r2SCAN run on CdNa₂S₂ (space group #156) finished: lattice constant a = 4.358 Å, lattice constant c = 6.732 Å, density = 3.337 g/cm³, mean distance to the nearest neighbour = 2.660 Å
HSE06 run on ScLa₃O₆ (space group #148) finished: formation energy = -3.6 eV/atom
HSE06 run on ZnMg₃O₄ (space group #166), ε_[0001] = -1%, uniaxial finished: computed band gap = 5.3 eV
r2SCAN run on Ti₂NbZrN₄ (space group #25) finished: density = 6.689 g/cm³, mean distance to the nearest neighbour = 2.161 Å, lattice constant a = 3.014 Å, lattice constant b = 5.317 Å, lattice constant c = 5.203 Å, mean distance from the Ti site to its 6 nearest neighbours = 2.159 Å
PBEsol run on Bi₂SnCdK₂ (space group #156), at the lattice parameters of K₂PbSnBi₂ (remark: without LO-TO splitting) finished: highest zone-center phonon = 166 cm-1
vdW-DF-cx run on AlNbO4 (space group Pnc2), +1.6% uniaxial strain along [100] finished: volume = 10 Å³/atom
SevenNet-0 (machine-learned potential) run on In3GaTe6 (space group R3) finished: volume = 32 Å³/atom
vdW-DF-cx run on La2SbTe (space group R3m) finished: formation energy = -1.4 eV/atom
PBEsol run on Sn₃Co₂Mn (space group #65), (100) in-plane biaxial strain of +2%, no out-of-plane cell relaxation finished: density of states within about 0.2 eV of the Fermi level = 0.672 states/eV per atom, spin polarisation near the Fermi level = -15.84 %, largest spin moment on one atom = 2.707 μB, energy relative to the unstrained cell = 12.52 meV/atom, mean in-plane stress, positive in tension = 5.589 GPa
r2SCAN run on InMn₂Y (space group #160) (remark: doubtful: it relaxed to a cell whose proportions differ from the given one's by over 8%; without LO-TO splitting) finished: highest zone-center phonon = 226 cm-1
MACE-MPA-0 (machine-learned potential) run on Ru₄Sr₂Ge₂AsP (space group #38), +1% isotropic strain within the (100) plane (remark: without LO-TO splitting) finished: highest zone-center phonon = 334 cm-1
LDA run on AlB2-type ZrB2 (space group P6/mmm) finished: lowest optical phonon at the zone centre (negative if imaginary) = 466.9 cm⁻¹
HSE06 run on AgSc2AsSe2 (space group I-4m2), +2% uniaxial strain along [100] finished: volume = 28 Å³/atom
r²SCAN+D3(BJ) run on Ga₂AgLiTe₄ (space group #121) (remark: doubtful) finished: electron effective mass = 0.13 m_e
revTPSS run on Zr₃C₂S (space group #194) finished: density of states within about 0.4 eV of the Fermi level = 0.213 states/eV per atom
LDA run on ZrTlLiF₆ (space group #149) finished: computed band gap = 5.2 eV
r2SCAN run on ZnTi₃C (space group #221) finished: formation energy = -0.6 eV/atom
MEAM (force field) run on 4H-SiC, ε_[112̄0] = +0.8%, uniaxial finished: volume = 10 Å³/atom [experiment: unstrained SiC (R3m): volume 10.36 Å³/atom (diffraction)]
HSE06 run on L10 PtV finished: lowest optical phonon at the zone centre (negative if imaginary) = 175.5 cm⁻¹
r2SCAN run on Ni₂SrSi₂ (space group #139) finished: density = 5.180 g/cm³, mean distance to the nearest neighbour = 2.478 Å, lattice constant a = 4.049 Å, lattice constant c = 10.21 Å, mean distance from the Ni site to its 4 nearest neighbours = 2.292 Å
SevenNet-0 (machine-learned potential) run on Gd3RbNa2S6 (space group C2/m) finished: formation energy = -1.8 eV/atom
r2SCAN run on SrMg₂AsBi (space group #156) finished: density = 4.914 g/cm³, mean distance to the nearest neighbour = 2.857 Å, lattice constant a = 4.610 Å, lattice constant c = 7.714 Å, mean distance from the Sr site to its 12 nearest neighbours = 3.631 Å
r²SCAN+rVV10 run on alpha-GeSe (space group #62), ε_[010] = -0.5%, uniaxial finished: longest distance from Se to its first shell of neighbours = 2.557 Å, mean transverse strain = 0.255 %
PBEsol run on Mg2Pb2Se3Te (space group Cm) finished: transverse speed of sound in a polycrystal = 1.790 km/s, elastic Debye temperature = 199.8 K